According to SevenNet-0 (machine-learned potential), BaZrO<sub>2</sub> (R3m, No. 160) has a volume of 21.0 Å³/atom.
At the MACE-MPA-0 (machine-learned potential) level, Sc<sub>2</sub>InGaO<sub>6</sub> (R3, No. 146) (+2% isotropic strain within the (11-20) plane) shows a volume of 12.0 Å³/atom.
According to DFT (PBEsol), GaBNSb (Pmn2<sub>1</sub>, No. 31) has a volume of 14.7 Å³/atom.
Experiment gives unstrained MgSO4 (Cmcm) a volume of 10.96 Å³/atom (4 K, diffraction). According to DFT (PBEsol), anhydrous magnesium sulfate (Cmcm, No. 63) (ε_[010] = -2.25%, uniaxial) has a volume of 10.9 Å³/atom.
At the DFT (PBE) level, CaCuOS (Cmcm, No. 63) shows a volume of 15.6 Å³/atom.
According to GFN1-xTB (tight binding), Ga3AlN4 (Cm) (-1.2% uniaxial strain along [001]) has a volume of 12.7 Å³/atom.
At the DFT (LDA) level, LiNa<sub>3</sub>O<sub>2</sub> (R-3m, No. 166) shows a volume of 17.2 Å³/atom.
According to MACE-MPA-0+D3(BJ) (machine-learned potential), MgSn<sub>3</sub>O<sub>4</sub> (Pm, No. 6) (2 GPa) has a volume of 16.5 Å³/atom.
At the r2SCAN+rVV10 level, ZrCrN<sub>2</sub> (P-6m2, No. 187) shows a volume of 10.7 Å³/atom.
According to PET-MAD-S 1.6 (machine-learned potential), Mg<sub>3</sub>Al<sub>2</sub>N<sub>4</sub> (C2/c, No. 15) (ε_[001] = +1.5%, uniaxial) has a volume of 10.9 Å³/atom.
At the vdW-DF-cx level, NbMo<sub>2</sub>VS<sub>8</sub> (P-6m2, No. 187) shows a volume of 17.7 Å³/atom.
At the MACE-MPA-0 (machine-learned potential) level, PbNdZnTaO<sub>6</sub> (F-43m, No. 216) (15 GPa) shows a volume of 12.2 Å³/atom.
According to DFT (LDA), Ag<sub>2</sub>NiSn (Fm-3m, No. 225) has a volume of 15.9 Å³/atom.
According to PBE+U, MgCoGa3O7 (Cmme) has a volume of 13.2 Å³/atom.
At the PET-OMat-S (machine-learned potential) level, Co<sub>4</sub>Hf<sub>4</sub>Ge<sub>7</sub> (I4/mmm, No. 139) (-1% isotropic strain within the (001) plane) shows a volume of 14.9 Å³/atom.
According to DFT (PBEsol), WMoO<sub>5</sub> (Amm2, No. 38) (+1.2% isotropic strain within the (001) plane) has a volume of 13.3 Å³/atom.